DFT results

## PbInN (space group P4/nmm)
MVS results
density of states within about 0.2 eV of the Fermi level: 0.273 states/eV per atom

## Co4PdPt3 (space group Cm)
GGA-PBEsol results
lattice constant a: 5.302 Å
lattice constant b: 8.025 Å
lattice constant c: 5.021 Å
density: 14.95 g/cm³
mean distance to the nearest neighbour: 2.466 Å
β of the conventional cell: 105.3 °

## HgCdSSe (space group Cm)
r²SCAN results
electron effective mass: 0.05 m_e

## Fe3Sn (space group P63/mmc), under uniaxial strain of -0.5% in the [1-100] direction
GGA-PBEsol results
volume: 13 Å³/atom
experiment: unstrained Fe3Sn (P63/mmc): volume 13.98 Å³/atom (diffraction)

## C5N4 (space group R3c), +1% equibiaxial strain in (11-20)
HSE12 results
onset of strong absorption (10 per μm): 8.414 eV
reflectance at 589 nm: 5.819 %
refractive index at 589 nm: 1.636
extinction coefficient at 589 nm: 0.000
refractive index at 193 nm: 1.866
extinction coefficient at 193 nm: 0.000

## NaNbS2 (space group P-6m2), -3% equibiaxial strain in (0001)
r2SCAN+D3(BJ) results
electron effective mass: 0.49 m_e

## C8H18N2Te4 (space group C2/m), at 0.5 GPa
rVV10 results
remark: without LO-TO splitting
highest zone-center phonon: 3026 cm-1

## C10H6Tl2F4N4 (space group C2/m), at p = 3 GPa
N12 results
electron effective mass: 1.64 m_e

## BeCu2GeS4 (space group Ama2)
SevenNet-0 (machine-learned potential) results
bulk modulus: 74 GPa

## MgCd2S3 (space group P3m1)
PBEsol+D3 results
hole mass (harmonic mean over directions): 0.412 m_e

## Rb2PbBr2I2 (space group I4/mmm)
vdW-DF3-opt2 results
computed band gap: 1.9 eV

## Pb5CdSe3Te3 (space group P3m1)
HSE results
computed smallest direct gap: 1.012 eV

## C4H4N8 (space group P21/c)
HISS results
computed band gap: 3.9 eV

## CsHg2GaTe4 (space group I222)
DD-r2SCANH results
computed smallest direct gap: 2.224 eV

## YLuMg2P2O2 (space group P2/m)
HSE results
computed band gap: 2.7 eV

## Rb2MnCl4 (space group I4/mmm)
TASK results
largest spin moment on one atom: 4.622 μB
experiment: ordered moment 4.4 μB (tetragonal, for Mn, 4.2 K)

## LiAlSe2 (space group I-42d), -0.8% uniaxial strain along [100]
HSE results
electron effective mass: 0.39 m_e

## Pb3CdS4 (space group Pmm2)
MS0 results
remark: doubtful
electron effective mass: 0.35 m_e

## NiPd5In4 (space group C2/m)
HSE results
formation energy: -0.4 eV/atom

## Lu3HfN4 (space group Cmmm)
PET-OMAD-S (machine-learned potential) results
lowest optical phonon at the zone centre (negative if imaginary): 106.8 cm⁻¹

## Sr2CdZnO2S2 (space group P3m1)
rVV10 results
remark: without LO-TO splitting
highest zone-center phonon: 564 cm-1

## Sc3Pb7 (space group Cmmm)
r²SCAN results
elastic Debye temperature: 154.9 K

## La2HfSn2 (space group Immm)
HSE results
computed band gap: 0.0 eV

## CaPbTl2Se2Br2 (space group R3m), +3.6% shear strain between [0001] and [11-20]
rev-vdW-DF2 results
computed smallest direct gap: 1.283 eV